K2Na3AuO4 (space group C2/m), point defect Ca_K, 1 in 6 by r²SCAN+D3(BJ) → calculated maximum gap around the Fermi energy 1.683 eV, calculated electronic gap between occupied and empty levels 0.018 eV
Pb7S3Se4 (space group C2/m), point defect N_S (site 2 of 2), 1 in 9 by r2SCAN meta-GGA → calculated maximum gap around the Fermi energy 0.601 eV, calculated electronic gap between occupied and empty levels 0.000 eV
SbGaS2Te (space group Cc), point defect Se_Te, 1 in 6 by HSE06 hybrid DFT → calculated maximum gap around the Fermi energy 1.774 eV, calculated electronic gap between occupied and empty levels 1.774 eV
BN (space group F-43m), Co substituting for B, 6.25% Co by DD-RSH-CAM (remark: doubtful) → calculated maximum gap around the Fermi energy 4.243 eV; vs experimental value: undoped BN (zincblende, F-43m): band gap = 6.4 eV (300 K, indirect)
Mg2SiO4 (space group P-3m1), Zn substituting for Mg (site 2 of 2), 1 in 12 by MN15 → calculated maximum gap around the Fermi energy 8.042 eV, calculated electronic gap between occupied and empty levels 8.042 eV; vs experimental value: undoped Mg2SiO4 (forsterite, Pnma): band gap = 7.8 eV
Sr4FeSbO8 (space group Cmmm) by TASK (remark: not the ground state) → calculated maximum gap around the Fermi energy 1.841 eV, calculated electronic gap between occupied and empty levels 1.841 eV
ordered PtS0.5Se1.5, point defect Te_Se (site 2 of 2) in a sheet, 1 in 12 by HSE06 hybrid DFT → calculated maximum gap around the Fermi energy 1.945 eV, calculated electronic gap between occupied and empty levels 1.945 eV
beta-Ge3N4 (space group P63/m) by B3PW91 → calculated maximum gap around the Fermi energy 4.026 eV, calculated electronic gap between occupied and empty levels 4.026 eV
Ba2CoSi2O7 (space group C2/c) by HSE06 hybrid DFT → calculated maximum gap around the Fermi energy 4.534 eV, calculated electronic gap between occupied and empty levels 4.534 eV, largest local magnetic moment (spin contribution) 2.617 μB
CsCl-type CsAu, point defect Hg_Au, 1 in 16 by r²SCAN+D3(BJ) → calculated maximum gap around the Fermi energy 1.314 eV, calculated electronic gap between occupied and empty levels 0.000 eV; vs experimental value: undoped CsAu (Pm-3m): band gap = 2.5 eV
Ba2CdS3 (space group Pnma), point defect Ca_Ba (10-fold site), 1 in 16 by HSE06 hybrid DFT → calculated maximum gap around the Fermi energy 3.154 eV, calculated electronic gap between occupied and empty levels 3.154 eV
TiSi4C5 (space group Cm), point defect P_C (site 3 of 5), 6.67% P by HISS (remark: doubtful: the cell isn't fully relaxed) → calculated maximum gap around the Fermi energy 2.314 eV, calculated electronic gap between occupied and empty levels 0.000 eV, total spin moment m_s of the cell 0.250 μB, largest local magnetic moment (spin contribution) 0.084 μB
tetragonal SrHfO3 (space group I4/mcm), point defect Na_Hf, 1 in 6 by HSE06 hybrid DFT → calculated maximum gap around the Fermi energy 3.056 eV, calculated electronic gap between occupied and empty levels 0.000 eV; vs experimental value: undoped SrHfO3 (cubic perovskite, Pm-3m): band gap = 6.1 eV
InGa6Sb7 (space group P1), neutral Ga vacancy (site 3 of 6), 28-atom cell by HSE06 hybrid DFT → calculated maximum gap around the Fermi energy 0.439 eV, calculated electronic gap between occupied and empty levels 0.000 eV
Ba2AlNbO6 (space group Fm-3m), point defect Bi_Nb, 1 in 4 by HSEsol → calculated maximum gap around the Fermi energy 3.632 eV, calculated electronic gap between occupied and empty levels 3.632 eV
Ga2AlAsSb2 (space group P2), point defect Sn_Sb (site 3 of 3), 1 in 8 by mBJ (remark: doubtful) → calculated maximum gap around the Fermi energy 0.531 eV